Calculated properties

| Formula | Symmetry | Method | Formation enthalpy [eV per atom] | observed |
|---|---|---|---|---|
| tetragonal Ba$_2$HfSe$_4$ | I4/mmm, No. 139 | DFT-r2SCAN | -2.04 | - |
| monoclinic LiFe$_2$F$_6$ | C2, No. 5 | r2SCAN+U | -2.69 | - |
| orthorhombic MnCoSi | - | DFT-r2SCAN | -0.46 | - |
| monoclinic Li$_4$TaO$_4$F | C2/m, No. 12 | DFT-r2SCAN | -2.75 | - |
| KCaF3 | R-3c | r2SCAN0 | -3.77 | - |
| cubic GdPd$_6$Bi | Fm$\bar{3}$m, No. 225 | DFT-PBE | -0.52 | - |
| SrSiO2Se | Cm | r2SCAN+rVV10 | -2.59 | - |
| cubic ZnIr$_2$Se$_4$ | Fd$\bar{3}$m, No. 227 | DFT-r2SCAN | -0.49 | - |
| orthorhombic FeInBr$_3$ | Pnma, No. 62 | r2SCAN+U+rVV10 | -0.80 | - |
| tetragonal KSb$_4$F$_{13}$ | I4/m, No. 87 | r2SCAN+rVV10 | -2.56 | - |
| tetragonal OsRhBeSi | I4/mmm, No. 139 | DFT-r2SCAN | -0.58 | - |
| monoclinic ordered CsSr$_{0.5}$Ca$_{0.5}$Bi | P2$_1$/m, No. 11 | r2SCAN+rVV10 | -0.89 | - |
| monoclinic K$_2$Sn$_2$S$_5$ | C2/c, No. 15 | DFT-PBE | -0.77 | - |
| tetragonal NaTlSn$_2$ | P4/mmm, No. 123 | DFT-r2SCAN | -0.06 | - |
| hexagonal RbCdBr$_3$ | P6$_3$/mmc, No. 194 | DFT-HSE06 | -1.37 | RbCdBr3 (Pnma): formation enthalpy -727 kJ/mol (by solution calorimetry) |
| tetragonal CoNiBe$_2$ | P4/mmm, No. 123 | DFT-r2SCAN | -0.35 | - |